PBEsol+U predicts that ordered Hf$_{0.25}$Zr$_{0.25}$Ti$_{0.5}$O$_{2}$ (space group I$\bar{4}$) has a m$_{e}$* of 3.57 mₑ.
DFT-PBEsol predicts that ZrSnO$_{4}$ (space group Cmmm) (-2% biaxial strain in the (010) plane) has an E$_{strain}$ of 18.79 meV/atom.
DFT-r2SCAN gives LiCuIn$_{2}$Se$_{4}$ (space group I$\bar{4}$) a computed bandgap of 0.82 eV. As measured, LiCuIn2Se4 (alloy, I-42d) has a band gap of 1.5 eV.
DFT-PBEsol gives Nb$_{2}$CrMnP$_{2}$ (space group Pmn2$_{1}$) a DOS near E$_{F}$ (about ±0.4 eV) of 0.742 states/eV per atom, a spin polarisation of the electronic states near the Fermi level of -16.27 % and a max. atomic spin moment m$_{s}$ of 1.554 μ_B.